Q: What does r²SCAN give for α-Mg3Sb2?
A: The formation energy is -0.50 eV/atom.
Measurements on Mg3Sb2 (P-3m1) find a formation enthalpy of -313 kJ/mol (trigonal, 298 K).

Task: estimate the r2SCAN+rVV10 result for Cs2CaI4 (space group I4/mmm).
Answer: formation energy -1.81 eV/atom

Task: estimate the r²SCAN result for tetragonal Sr2GeN2 (space group P4_2/mbc).
Answer: formation energy -0.82 eV/atom

Q: What does r²SCAN give for HfTi2O6 (space group C2/m)?
A: The formation energy is -3.43 eV/atom.

Task: estimate the r²SCAN result for rhombohedral CuAl3O6 (space group R-3).
Answer: formation energy -2.59 eV/atom

Task: estimate the r²SCAN result for orthorhombic Ta3SbO9 (space group Pnma).
Answer: formation energy -2.73 eV/atom

Q: What does r²SCAN give for Co2ZnGa (space group I4/mmm)?
A: The formation energy is -0.07 eV/atom.

Q: What does r²SCAN give for monoclinic ThCN (space group C2/m)?
A: The formation energy is -1.14 eV/atom.

Q: What does r²SCAN give for anti-K2NiF4-type Sr4P2O?
A: The formation energy is -1.78 eV/atom.

Q: What does PBE0 give for TlCa16Si7O31F (space group Pm)?
A: The formation energy is -3.05 eV/atom.

Task: estimate the r²SCAN result for Ti4Ru3Pt (space group Pmmm).
Answer: formation energy -0.81 eV/atom

Q: What does r²SCAN give for tetragonal Ni8Al2Si (space group P4/mmm)?
A: The formation energy is -0.41 eV/atom.

Task: estimate the r²SCAN result for tetragonal TcSn16Ge8Si7 (space group P-4).
Answer: formation energy 0.17 eV/atom

Task: estimate the r²SCAN result for tetragonal V3Si (space group P4_2/n).
Answer: formation energy -0.38 eV/atom
Measurements on V3Si (A15, Pm-3n) find a formation enthalpy of -37 kcal/mol (298 K).

Task: estimate the r²SCAN result for LiSr2Co8Al6Si2 (space group P4/mmm).
Answer: formation energy -0.45 eV/atom

Task: estimate the r²SCAN result for Ni5Pd3 (space group P4/mmm).
Answer: formation energy 0.04 eV/atom

Q: What does r²SCAN give for cubic RhSbSe (space group P2_13)?
A: The formation energy is -0.63 eV/atom.

Task: estimate the r²SCAN result for cubic ZrW2 (space group Fd-3m).
Answer: formation energy -0.14 eV/atom

Task: estimate the PBE0 result for trigonal OsC3O3ClF (space group P3_1).
Answer: formation energy -1.02 eV/atom

Task: estimate the r2SCANh result for tetragonal AgHg2BSe4 (space group I-4).
Answer: formation energy -0.21 eV/atom

Q: What does r²SCAN give for tetragonal Mn3Rh4PdAgIn3 (space group I-4m2)?
A: The formation energy is -0.46 eV/atom.

Q: What does r²SCAN give for RbKCuVSe4 (space group F222)?
A: The formation energy is -1.07 eV/atom.

Task: estimate the r²SCAN result for tetragonal GeTe (space group P4_2/ncm).
Answer: formation energy 0.03 eV/atom
As measured, GeTe (R3m) has a formation enthalpy of -7.8 kcal/mol (298 K).

Task: estimate the r2SCAN+U result for monoclinic SrLa2Co2O6 (space group C2/m).
Answer: formation energy -2.69 eV/atom

Q: What does r2SCAN+rVV10 give for tetragonal PbI2 (space group I4_1/amd)?
A: The formation energy is -0.68 eV/atom.
In the lab, PbI2 (P-3m1) shows a formation enthalpy of -175.48 kJ/mol (298 K).

Task: estimate the r²SCAN result for AgF3 (space group P3221).
Answer: formation energy -1.15 eV/atom

Task: estimate the HSE result for monoclinic Ca3Cu12SnO16 (space group C2/m).
Answer: formation energy -1.11 eV/atom

Task: estimate the HSE result for Ni6V2O9 (space group P-31c).
Answer: formation energy -1.82 eV/atom

Q: What does HSE give for monoclinic Li2AgGaSiS5 (space group P2_1)?
A: The formation energy is -0.96 eV/atom.

Q: What does r²SCAN give for hexagonal SrPdC4 (space group P6/mmm)?
A: The formation energy is -0.18 eV/atom.

Task: estimate the r2SCAN+U result for tetragonal CrNbO4 (space group I4_1md).
Answer: formation energy -2.75 eV/atom

Task: estimate the r²SCAN result for cubic Co2TiSi (space group Fm-3m).
Answer: formation energy -0.69 eV/atom
Experimentally, it has a formation enthalpy of -245.6 kJ/mol (powder, 298 K, high-temperature direct synthesis calorimetry).